{"formula": "β-tin germanium", "sg": "I4_1/amd, No. 141", "expt.": "Ge (Fd-3m): volume = 22.64 Å³/atom (298 K, diffraction)", "xc": "SevenNet-l3i5 (machine-learned potential)", "average volume per atom [Å^3/atom]": 19.3}
{"formula": "rhombohedral Na2HCl", "sg": "R-3m, No. 166", "case": "biaxial ε∥ = -2.4%, (0001) plane", "xc": "PBE0@PBE", "calculated Eg [eV]": 5.92}
{"formula": "rhombohedral Zr2AsO", "sg": "R-3m, No. 166", "case": "7.5 GPa", "xc": "LAK", "density of states N(E) averaged over approximately EF ± 0.2 eV [states/eV per atom]": 0.512, "mean magnitude of the group velocity on the Fermi surface [10⁵ m/s]": 4.830}
{"formula": "CuAl5Se8", "sg": "F-43m", "xc": "DFT (r2SCAN)", "lattice parameter along the a axis [angstrom]": 10.54, "density [g/cm3]": 4.707, "mean NN distance [angstrom]": 2.439}
{"formula": "orthorhombic W2VCrN4 (tungsten vanadium chromium nitride)", "sg": "Pmm2, No. 25", "case": "uniaxially strained by +1% along [100]", "xc": "DFT (PBE)", "average volume per atom [Å^3/atom]": 9.5}
{"formula": "2H-Si0.5Ge0.5", "case": "uniaxially strained by +1.2% along [11-20]", "xc": "DFT-LDA", "calculated direct band gap [eV]": 0.438}
{"formula": "orthorhombic NaAsF4", "sg": "Cmmm, No. 65", "xc": "PET-MAD-S 1.6 (machine-learned potential)", "remark": "without LO-TO splitting", "highest-frequency Γ mode without LO–TO splitting [cm^-1]": 460}
{"formula": "orthorhombic ordered Cd0.1Zn0.9", "sg": "Amm2, No. 38", "xc": "SCAN", "density of states N(E) averaged over approximately EF ± 0.2 eV [states/eV per atom]": 0.219}
{"formula": "orthorhombic Si2CGe", "sg": "Pmn2_1, No. 31", "case": "biaxial ε∥ = -1.5%, (001) plane", "xc": "DFT (PBE)", "average volume per atom [Å^3/atom]": 14.8}
{"formula": "α-gallium arsenate", "sg": "P3_121, No. 152", "xc": "DFT-LDA", "calculated direct band gap [eV]": 2.981}
{"formula": "monoclinic HfPtS4 (hafnium platinum sulfide)", "sg": "P2/m, No. 10", "case": "uniaxially strained by -1.5% along [100]", "xc": "HSE06@PBE", "calculated Eg [eV]": 1.23}
{"formula": "rhombohedral K2Mg3Ga3 intermetallic", "sg": "R3m, No. 160", "xc": "PBE+D3", "remark": "doubtful: it includes the strain energy of another functional's geometry", "heat of formation [eV per atom]": 0.07}
{"formula": "KLiTa2O6", "sg": "R3", "xc": "revPBE", "heat of formation [eV per atom]": -2.65}
{"formula": "YLaSiGeO7", "sg": "P1", "case": "+3.6% biaxial strain in the (010) plane", "xc": "DFT (PBEsol)", "me* [mₑ]": 0.50}
{"formula": "TiTa2Nb2Ru5", "sg": "P4/mmm", "case": "at 7.5 GPa", "xc": "DFT-LDA", "density of states N(E) averaged over approximately EF ± 0.2 eV [states/eV per atom]": 0.894}
{"formula": "cubic RuNi2Si (ruthenium nickel silicide)", "sg": "Fm-3m, No. 225", "xc": "MACE-MPA-0 (machine-learned potential)", "elastic modulus C11 [GPa]": 121.2, "elastic modulus C12 [GPa]": 222.7, "elastic modulus C44 [GPa]": -7.40}